GGA-PBEsol run on Ag₂Sb₂S₃Te₃ (Cm) finished: mass per unit volume = 5.673 g/cm³, average nearest-neighbour interatomic distance = 2.549 Å, unit-cell edge length a = 12.30 Å, lattice parameter b = 7.814 Å, unit cell dimension c = 6.642 Å, lattice angle β of the conventional cell = 120.7 deg
r2SCAN+D3(BJ) run on AlB₃N₃Sb (Pmm2) finished: mass per unit volume = 3.622 g/cm³, average nearest-neighbour interatomic distance = 1.583 Å, unit-cell edge length a = 2.846 Å, lattice parameter b = 6.731 Å, unit cell dimension c = 5.342 Å, mean distance d_avg of the 3 nearest atoms from the Sb site = 2.007 Å
r²SCAN run on RhCu₂ (P3̄m1) finished: mass per unit volume = 10.22 g/cm³, average nearest-neighbour interatomic distance = 2.544 Å, unit-cell edge length a = 2.618 Å, unit cell dimension c = 6.292 Å, mean distance d_avg of the 12 nearest atoms from the Rh site = 2.622 Å
GGA-PBEsol run on CdHg₄S₅ (R3m) finished: mass per unit volume = 7.034 g/cm³, average nearest-neighbour interatomic distance = 2.543 Å, unit-cell edge length a = 4.158 Å, unit cell dimension c = 50.86 Å, mean distance d_avg of the 4 nearest atoms from the S site = 2.545 Å
r2SCAN+D3(BJ) run on ZrS₃ (P2₁/m) finished: mass per unit volume = 3.745 g/cm³, average nearest-neighbour interatomic distance = 2.332 Å, unit-cell edge length a = 5.134 Å, lattice parameter b = 3.633 Å, lattice angle β of the conventional cell = 97.25 deg, mean distance d_avg of the 8 nearest atoms from the Zr site = 2.636 Å [experiment: density 3.82 g/cm³, a = 5.124, b = 3.624, c = 8.98 Å (diffraction, on the paper's own axes)]
GGA-PBEsol run on B₂Al₃As₃Sb₂ (R3m) finished: mass per unit volume = 4.489 g/cm³, average nearest-neighbour interatomic distance = 2.351 Å, unit-cell edge length a = 3.882 Å, unit cell dimension c = 48.55 Å, mean distance d_avg of the 4 nearest atoms from the B site = 2.319 Å
GGA-PBEsol run on WGePbO₆ (P2) finished: mass per unit volume = 4.990 g/cm³, average nearest-neighbour interatomic distance = 1.796 Å, unit-cell edge length a = 5.851 Å, lattice parameter b = 5.527 Å, unit cell dimension c = 5.946 Å, lattice angle β of the conventional cell = 104.4 deg
GGA-PBE run on SiGe (P2/c) finished: mass per unit volume = 4.838 g/cm³, average nearest-neighbour interatomic distance = 2.539 Å, unit-cell edge length a = 2.752 Å, lattice parameter b = 7.135 Å, unit cell dimension c = 3.784 Å, lattice angle β of the conventional cell = 111.5 deg
GGA-PBEsol run on MgLaLuSe₄ (I4mm) finished: mass per unit volume = 6.273 g/cm³, average nearest-neighbour interatomic distance = 2.601 Å, unit-cell edge length a = 4.826 Å, unit cell dimension c = 14.87 Å, mean distance d_avg of the 2 nearest atoms from the Se site = 2.597 Å
GGA-PBEsol run on CoAl (P2₁3), uniaxial [001] strain of -1% finished: mass per unit volume = 6.108 g/cm³, average nearest-neighbour interatomic distance = 2.357 Å, shortest Al–neighbor distance in the first coordination shell = 2.357 Å, maximum distance from Al to its first-shell neighbors = 2.817 Å, mean ε_trans = 0.268 % [experiment: unstrained CoAl (B2, Pm-3m): density 6.14 g/cm³ (from lattice parameters)]
GGA-PBEsol run on calcite-type SrCO₃ finished: mass per unit volume = 3.430 g/cm³, average nearest-neighbour interatomic distance = 1.538 Å, unit-cell edge length a = 5.206 Å, unit cell dimension c = 18.27 Å, mean distance d_avg of the 6 nearest atoms from the Sr site = 2.507 Å [experiment: SrCO3 (strontianite, Pnma): density 3.7 g/cm³ (298 K)]
rev-vdW-DF2 run on BAs (Fmm2) finished: mass per unit volume = 3.781 g/cm³, average nearest-neighbour interatomic distance = 1.955 Å, unit-cell edge length a = 3.393 Å, lattice parameter b = 7.576 Å, unit cell dimension c = 5.859 Å, mean distance d_avg of the 3 nearest atoms from the As site = 1.956 Å [experiment: BAs (zincblende, F-43m): density 5.22 g/cm³ (300 K)]
GGA-PBEsol run on TiWCB (R3m) finished: mass per unit volume = 10.10 g/cm³, average nearest-neighbour interatomic distance = 2.174 Å, unit-cell edge length a = 3.080 Å, unit cell dimension c = 15.28 Å, mean distance d_avg of the 6 nearest atoms from the B site = 2.209 Å
r²SCAN run on Ge₄InBi₃Te₁₀ (Pm) finished: mass per unit volume = 6.417 g/cm³, average nearest-neighbour interatomic distance = 2.834 Å, unit-cell edge length a = 9.829 Å, lattice parameter b = 6.049 Å, unit cell dimension c = 10.06 Å, lattice angle β of the conventional cell = 93.29 deg
GGA-PBEsol run on Si (Ia3̄) finished: mass per unit volume = 2.588 g/cm³, average nearest-neighbour interatomic distance = 2.336 Å, unit-cell edge length a = 6.606 Å, shortest interatomic distance involving Si = 2.336 Å [experiment: density 2.559 g/cm³ (Si-III (gamma), cubic, metastable, after pressure release), a = 6.636 Å (Si-III (BC8), metastable, recovered to ambient pressure)]
GGA-PBEsol run on FeSn₂ (Fmmm) finished: mass per unit volume = 8.946 g/cm³, average nearest-neighbour interatomic distance = 2.706 Å, unit-cell edge length a = 5.252 Å, lattice parameter b = 9.093 Å, unit cell dimension c = 9.119 Å, mean distance d_avg of the 15 nearest atoms from the Sn site = 3.144 Å